Simulation summary

Q: What does hybrid DFT (HSE06) give for AlAsInSb (space group Pmm2, #25) ((100)-plane biaxial strain: -3.6%, cell clamped out of plane)?
A: The calculated band gap is 1.2 eV.

Q: What does LAK give for intermetallic HfNbFe (space group Imma, #74)?
A: The calculated band gap is 0.0 eV.

Task: estimate the mBJ result for CdAs2 (cadmium arsenide) (space group I4122, #98) (+1.6% uniaxial strain parallel to [001]).
Answer: calculated band gap 0.8 eV
Measurements on unstrained CdAs2 (I4122) find a band gap of 1.0 eV (approximate value, crystalline).

Task: estimate the DFT-LDA result for intermetallic Sc2MnNi2Sn (space group P-3m1, #164).
Answer: calculated band gap 0.0 eV

Task: estimate the GW (G0W0@HSE06) result for Al7AsInN5P2 (space group Pm, #6) (ε = +2% along [010], all other strain components zero).
Answer: calculated band gap 1.1 eV

Task: estimate the DFT (r2SCAN) result for Ruddlesden-Popper O4Sr2Ti.
Answer: calculated band gap 2.4 eV
In the lab, O4Sr2Ti (I4/mmm) shows an optical gap of 3.46 eV (from a Tauc plot for an indirect gap, at an unstated temperature, by diffuse reflectance, on a powder).

Task: estimate the DD-RSH-CAM result for B3NP2 (space group Imm2, #44) (+1.2% uniaxial strain parallel to [001]).
Answer: calculated band gap 1.5 eV

Task: estimate the B1WC result for Ba2H2Se (space group I4/mmm, #139).
Answer: calculated band gap 3.1 eV

Q: What does DFT-LDA give for Pb6SSeTe4 (space group P3m1, #156)?
A: The calculated band gap is 0.3 eV.

Task: estimate the DD-RSH-CAM result for γ-InSe (-1% uniaxial strain parallel to [1-100]).
Answer: calculated band gap 1.6 eV
In the lab, unstrained InSe (γ, R3m) shows a band gap of 1.29 eV.

Task: estimate the DFT (PBEsol) result for CoNiZnSi (cobalt nickel zinc silicide) (space group F-43m, #216).
Answer: calculated band gap 0.0 eV

Q: What does hybrid DFT (HSE06) give for LuY2N3 (lutetium yttrium nitride) (space group Imm2, #44)?
A: The calculated band gap is 3.0 eV.